Task: estimate the r2SCAN result for orthorhombic Sc3Si [No. 62].
Answer: E_form -0.49 eV per atom

Task: estimate the r2SCAN result for monoclinic K3CuZn2F9 [No. 12].
Answer: E_form -2.67 eV per atom

Q: What does r2SCAN give for monoclinic YZrTaN3 [No. 11]?
A: The E_form is -1.72 eV per atom.

Q: What does r2SCAN give for LaZn [Pmma]?
A: The E_form is -0.33 eV per atom.
Experiment gives LaZn (Pm-3m) a formation enthalpy of -60 kJ/mol, or -0.311 eV per atom (give or take 0.053, at 298 K, by solution calorimetry in tin).

Task: estimate the r2SCAN result for LiFe6Ge4 [R-3m].
Answer: E_form -0.11 eV per atom

Task: estimate the r2SCAN+rVV10 result for rhombohedral Cs2KCu3P2 [No. 166].
Answer: E_form -0.34 eV per atom

Task: estimate the r2SCAN+rVV10 result for tetragonal Cs2TeBr2F4 [No. 139].
Answer: E_form -2.16 eV per atom

Q: What does r2SCAN give for orthorhombic Y4AgS2 [No. 63]?
A: The E_form is -1.41 eV per atom.

Task: estimate the r2SCAN result for tetragonal TaMnIr2 [No. 139].
Answer: E_form -0.64 eV per atom

Q: What does r2SCAN give for trigonal BaAlOsO6 [No. 149]?
A: The E_form is -2.21 eV per atom.

Q: What does r2SCAN+U give for tetragonal FeMoO4F [No. 129]?
A: The E_form is -1.99 eV per atom.

Q: What does r2SCAN+U give for KCr(CO3)(PO4) [P21]?
A: The E_form is -2.11 eV per atom.

Q: What does r2SCAN+rVV10 give for Sr5Mo2P7 [P-1]?
A: The E_form is -1.01 eV per atom.

Task: estimate the r2SCAN result for triclinic Zr4Ir12B15 [No. 2].
Answer: E_form -0.59 eV per atom

Q: What does r2SCAN give for orthorhombic LaPdAg2 [No. 63]?
A: The E_form is -0.47 eV per atom.

Q: What does r2SCAN give for rhombohedral InBS2 [No. 166]?
A: The E_form is -0.47 eV per atom.

Q: What does r2SCAN give for orthorhombic CaIrZnSn [No. 36]?
A: The E_form is -0.53 eV per atom.

Task: estimate the r2SCAN+U+rVV10 result for CuAu2InO6 [C2/c].
Answer: E_form -0.70 eV per atom

Task: estimate the r2SCAN result for cubic TaIrSi [No. 216].
Answer: E_form -0.83 eV per atom

Q: What does r2SCAN give for orthorhombic Sc7SnS5 [No. 63]?
A: The E_form is -1.77 eV per atom.

Task: estimate the r2SCAN result for cubic LiGaSi [No. 216].
Answer: E_form -0.21 eV per atom

Task: estimate the r2SCAN+U result for rhombohedral Ac2NiCoO6 [No. 148].
Answer: E_form -2.53 eV per atom

Q: What does r2SCAN+rVV10 give for CaLaNi [Immm]?
A: The E_form is -0.08 eV per atom.

Q: What does r2SCAN+rVV10 give for triclinic C20H8F12N2O8Ru2 [No. 2]?
A: The E_form is -0.82 eV per atom.